At the hybrid DFT (HSE06) level, the (110) face of Ti3MoNi2 (space group P4/mmm) (film 4.4 angstroms in thickness) shows a computed band gap Eg of 0.00 eV.
At the hybrid DFT (HSE06) level, MgHgZn2Se4 (space group I-4) shows a computed band gap Eg of 1.86 eV.
At the hybrid DFT (HSE06) level, the (110) face of V5Mo3 (space group P4/mmm) (film 8.5 angstroms in thickness) shows a computed band gap Eg of 0.00 eV.
According to hybrid DFT (HSE06), the (110) face of TiNiAl2 (space group P4/mmm) (film 6.0 angstroms in thickness) has a computed band gap Eg of 0.00 eV.
At the OFR2 level, the (001) face of La2PdAl2 (space group C2/m) (film 9.2 angstroms in thickness) shows a computed band gap Eg of 0.00 eV.
According to hybrid DFT (HSE06), NaInP (space group P-1) has a computed band gap Eg of 0.99 eV.
At the HSEsol level, the (110) face of Ti3GeC (space group Cmcm) (film 9.1 angstroms in thickness) shows a computed band gap Eg of 0.00 eV.
At the DFT (r2SCAN) level, the (100) face of LaAg2Zn2 (space group I4/mmm) (film 8.5 angstroms in thickness) shows a computed band gap Eg of 0.00 eV.
According to hybrid DFT (HSE06), the (100) face of CaRh2GaSi (space group P4/nmm) (film 6.2 angstroms in thickness) has a computed band gap Eg of 0.00 eV.
At the HSE12s+SOC level, a (10-10)-oriented film of Y3PtIn3Sn2 (slab thickness of about 13 Å, indexed in the ordered cell, Sn atoms nearest the surface replaced with Ge) shows a computed band gap Eg of 0.00 eV.
At the DFT-PBEsol level, a (100)-oriented film of WAgCu (thickness ≈ 11 Å) shows a computed band gap Eg of 0.00 eV.
At the hybrid DFT (HSE06) level, the (100) face of LaNbPO (space group P4/nmm) (film 6.0 angstroms in thickness) shows a computed band gap Eg of 0.00 eV.
At the hybrid DFT (HSE06) level, the (100) surface of MoIr4Cu3Al4 (space group C2) (4.1 Å film) shows a computed band gap Eg of 0.00 eV.
In the lab, bulk Cu2GeS3 (Cc) shows a band gap of 1.59 eV (exciton photoluminescence). According to hybrid DFT (HSE06), the (010) face of copper germanium sulfide (space group Imm2) (film 5.5 angstroms in thickness) has a computed band gap Eg of 0.94 eV.
At the HISS level, Zr3RhNi2Ga3 (space group P-62m) shows a computed band gap Eg of 0.00 eV.
Measurements on bulk Ag2SnTe3 (phase not stated) find a band gap of 0.08 eV (electrical). At the DFT (r2SCAN) level, the (010) face of Ag2SnTe3 (space group Fdd2) (film 20.3 angstroms in thickness) shows a computed band gap Eg of 0.31 eV.